Simulation summary

Mg2AlCr3S8 (#166), temperature: 300
functional: Boltzmann equation in PBEsol
phonon ⟨Γ/ω⟩ at room temperature (PBEsol, BTE): 0.69 %
coherence fraction κC/κL at room temperature (PBEsol, BTE): 1.76 %

BaLaSmCuO5 (#65)
functional: DFT-HSE06
remark: 4f levels left out
calculated minimum direct band gap: 3.80 eV

Ho5SiSe5 (#12), (010) surface
functional: DFT-r2SCAN
E_surf: 0.61 J/m²

Ca4Al2Si2O11 (#9)
functional: DFT-r2SCAN
calculated minimum direct band gap: 5.57 eV

double perovskite La2NiOsO6
functional: DFT-r2SCAN
ΔEf: -2.46 eV per atom

BaSrMo2O6 (Fm-3m)
functional: DFT-r2SCAN
largest local moment: 0.80 μ_B
magnetization: 0.00 T
Fermi-level spin polarization magnitude: 0.00 %
lowest energy among non-FM spin configurations, referenced to FM: -111 meV per magnetic atom

Ag2HgGeSeS3 (Pmn21)
functional: DFT-r2SCAN
modulus of rigidity (G): 15 GPa
Young's modulus E: 40 GPa

AgCuTiTe3 (#12)
functional: DFT-r2SCAN
atomic volume: 25.2 Å³/atom

YInSe3 (#160)
functional: r2SCAN+rVV10
remark: without LO-TO splitting
highest Γ-point phonon frequency: 248 1/cm

Ba2ZnSb2 (Ibam)
functional: Boltzmann equation in the hybrid HSE06
off-diagonal share of the lattice thermal conductivity at room temperature in an HSE06 BTE calculation: 7.37 %
κph anisotropy ratio (max/min, 300 K, HSE06-BTE): 1.39
smallest principal value of the HSE06 BTE lattice thermal conductivity tensor at room temperature: 1.12 W/(m K)
mean relative phonon linewidth at room temperature (BTE, HSE06): 2.00 %
average κL at room temperature (HSE06, BTE): 1.34 W/(m K)
average lattice thermal conductivity at room temperature for a grain size of 20 nm (HSE06): 0.714 W/(m K)

scheelite-type AgTcO4
functional: DFT-HSE06
calculated E_gap: 2.75 eV

Mg3TcN4 (Pmn21), (110) surface
functional: DFT-r2SCAN
E_surf: 1.23 J/m²

Tl2BaTe2 (#164)
functional: r2SCAN+rVV10
volumetric mass density: 6.64 g/cm^3
energy above the lowest-energy combination of other phases: 50 meV atom⁻¹
cohesive energy of the solid: 3.39 eV per atom

CuZn2AlS4 (#82), (100) surface
functional: DFT-r2SCAN
E_surf: 1.17 J/m²

Ca2CdSb2 (#62)
functional: HSE06+D3
atomic volume: 27.6 Å³/atom
measured: volume 29.25 Å³/atom (120 K, diffraction)

La2Zr3Si4 (#14)
functional: DFT-r2SCAN
modulus of rigidity (G): 64 GPa
Young's modulus E: 158 GPa